First-principles data

With BEEF-vdW, we obtain for the neutral point defect V_In (site 2 of 2) in SnIn4Ag15 in P4/mmm, #123 (40-atom cell, from the pure elements) (remark: doubtful: it includes the strain energy of another functional's geometry) an E_f of 0.29 eV.

Calculations on the point defect Ge_Bi in Bi2ZnO4 in C2/m, #12 (1 in 8) with r2SCAN yield a total magnetic moment per cell of 1 Bohr magnetons and a largest on-site spin moment of 0.158 Bohr magnetons.

With PBEsol, we obtain for the (010) surface of TiAg2Cu3Al4 in Cm (4.1 Å film) a WF of 4.40 eV.

Calculations on RhRb4O4 in C2/m, #12 with MACE-MPA-0 (machine-learned potential) yield a formation enthalpy of -1.22 eV atom⁻¹.

With PBEsol+DMFT, we obtain for CuPt6Fe in P4/mmm, #123 a maximum dynamically screened moment of a d shell in the paramagnetic state of 2.924 Bohr magnetons and a max. instantaneous d moment of 3.070 Bohr magnetons.

Calculations on the neutral point defect Ag_i in Ag4Sc3Ge2 in P31m, #157 (27-atom cell, from the pure elements) with r2SCAN+rVV10 (remark: doubtful: it includes the strain energy of another functional's geometry) yield an E_f of 2.47 eV.

Calculations on the neutral point defect V_B in PdRh2MgB in P4/mmm, #123 (30-atom cell) with PBEsol yield an average DOS within approximately ±0.4 eV of the Fermi level of 0.881 states/eV per atom.

With SCAN+rVV10, we obtain for HfIr3Ge4 in Pm an average DOS within approximately ±0.4 eV of the Fermi level of 0.416 states/eV per atom.

Calculations on the point defect Ta_Nb in NbSi4C5 in P3m1, #156 (1 in 7) with r2SCAN yield a substitution energy E_sub of -0.16 eV.

In experiments on MgB2 (P6/mmm), a = 3.085, c = 3.525 Å (hexagonal AlB2-type (C32), powder XRD) and the density is 2.57 g/cm³ (hexagonal, 298 K). With r2SCAN, we obtain for AlB2-type MgB2 in P6/mmm, #191 a unit-cell parameter a of 3.066 angstrom, a lattice constant c of 3.519 angstrom, a density of 2.662 g/cc, a ⟨d_NN⟩ of 2.012 angstrom and a minimum atomic pair distance r_min of 1.770 angstrom.

With vdW-DF, we obtain for AlCsH2 in Cmcm, #63 a calculated minimum direct energy gap of 1.053 eV.

With HSE06, we obtain for the (10-11) surface of Sr4S3 in R-3m (10.9 Å film) an average DOS within approximately ±0.2 eV of the Fermi level of 0.226 states/eV per atom.

Calculations on Zr5Se2S2 in C2/m, #12 with r2SCAN yield a mean interatomic distance between selenium and its 6 nearest neighbouring atoms of 2.809 angstrom and a mean interatomic distance between sulfur and its 6 nearest neighbouring atoms of 2.666 angstrom.

With HSE06+D3, we obtain for a sheet of Sb2SeTe2 in P-1 (1 layer) a conduction band minimum below the vacuum level of 4.31 eV.

Calculations on CuInGa3 in P21/m with LDA yield an average DOS within approximately ±0.2 eV of the Fermi level of 0.320 states/eV per atom.

Calculations on As substituting for S (site 1 of 4) in Hg3Zn3S4Se2 in Pmm2 (1 in 8) with HSE06 yield a calculated max. energy gap near E_F of 0.741 eV and a calculated highest occupied to lowest unoccupied eigenvalue gap of 0.000 eV.

Calculations on the point defect Zn_Cu in chalcopyrite AlCuTe2 (1 in 8) with PET-OMat-S (machine-learned potential) yield a substitution energy E_sub of 0.14 eV.

Calculations on L21 AlCo2Mn with r2SCAN yield a DOS spin polarization near E_F of 24.56 % and a largest on-site spin moment of 2.919 Bohr magnetons.

With r2SCAN+D3(BJ), we obtain for the point defect As_Se (next to 1 Ge and 1 Si) in ordered Sn0.25Ge0.5Si0.25Se2 in P-4, #81 (1 in 16) a calculated max. energy gap near E_F of 0.928 eV and a calculated highest occupied to lowest unoccupied eigenvalue gap of 0.928 eV.

With LDA, we obtain for the (010) surface of Pb3SeTe2 in Pmmn (6.4 Å film) a conduction band minimum below the vacuum level of 3.69 eV.

Calculations on W4SrO12 in Im-3m, #229 with r2SCAN yield an average DOS within approximately ±0.4 eV of the Fermi level of 0.140 states/eV per atom.

With r2SCAN, we obtain for In3Au4Pd2(001) in C2/c, #15 (5.1 Å film) a calculated energy gap of 0.00 eV.

Calculations on the point defect Sb_In (6-fold site) in In3Se4 in R-3m, #166 (1 in 12) with r2SCAN+rVV10 yield a unit-cell parameter a of 4.013 angstrom, a lattice constant c of 38.22 angstrom, an average distance from the impurity site to the 6 nearest atoms of 2.860 angstrom and a lattice volume change on a per-atom basis of 0.770 %.

With r2SCAN, we obtain for a neutral B interstitial in SnBiSe in P3m1 (24-atom cell) a calculated highest occupied to lowest unoccupied eigenvalue gap of 0.000 eV.